Formula  Space group  Method  Result  lab value
ThCl4  I41/a  HSE06 hybrid DFT  computed bandgap 5.39 eV  -
monoclinic V3OBr6  C2/m, monoclinic  r2SCAN+rVV10  atomic volume 23.9 A^3/atom  -
K2NaH3  P-3m1  r2SCAN+rVV10  ρ 1.51 g/cm3; energy relative to the most stable decomposition products 30 meV atom⁻¹; atomization energy per atom 1.94 eV/atom  -
tetragonal calcium nitride (CaN2)  I4/mmm, tetragonal  PBEsol with the coupling to phonons  Sommerfeld coefficient 4.13 mJ/(mol K²)  -
rhombohedral potassium lithium beryllium fluoride (KLiBeF4)  R3, rhombohedral  r2SCAN+rVV10  atomic volume 13.7 A^3/atom  -
PbPtO2  Imma  HSE06 hybrid DFT  computed lowest direct bandgap 1.05 eV; ρ 11.72 g/cm3  -
hexagonal HCl  P6_3/m, hexagonal  r2SCAN+rVV10  ρ 1.61 g/cm3; energy relative to the most stable decomposition products 20 meV atom⁻¹; atomization energy per atom 2.44 eV/atom  HCl (cubic, Fm-3m): density = 1.469 g/cm³ (107 K)
cubic yttrium zirconium hydride (YZrH6)  Pm-3, cubic  r2SCAN meta-GGA  atomic volume 7.8 A^3/atom  -
Li2B3N3Br2  P321  rev-vdW-DF2  ρ 2.55 g/cm3  -
trigonal Ba6CdSn3Nb2O18  P-3m1, trigonal  r2SCAN meta-GGA  ρ 6.82 g/cm3; energy relative to the most stable decomposition products -5 meV atom⁻¹; atomization energy per atom 5.62 eV/atom  -
KMgScTe3  Cmcm  r2SCAN meta-GGA  static relative permittivity 16.0  -
orthorhombic iron oxide (Fe2O3)  Pna2_1, orthorhombic  r2SCAN+U  maximum local magnetic moment 3.90 μB; spontaneous magnetization 0.00 T; energy by which FM order is favored over the best competing order -234 meV per magnetic atom  Fe2O3 (Pna21): ordered moment = 3.7 μB (nanostructure, for Fe, neutron powder diffraction at 200 K), saturation moment per atom = 0.09378 μB (nanostructure, 5 K, SQUID magnetometry)
cubic scandium hydride (Sc4H7)  P-43m, cubic  DFT (PBEsol)  300 K nanowire resistivity for a square cross section 8 nm on a side 50.3 μΩ-cm; weight resistivity due to phonon scattering (T = 300 K) 53.9 μΩ cm g/cm³  -
tetragonal cesium gold fluoride (CsAuF2)  P4/mmm, tetragonal  r2SCAN meta-GGA  ε_inf 2.77; lowest optical phonon frequency ω_opt(Γ) 62 cm-1; highest Γ-point phonon frequency including LO–TO splitting 566 cm-1  -
Cr(SH)S  R3m  r2SCAN+rVV10, averaged at 300 K  average effective mass of holes 4.07 m0  -
monoclinic ZnAlSbSe  Cc, monoclinic  HSE06 hybrid DFT  computed bandgap 1.93 eV  -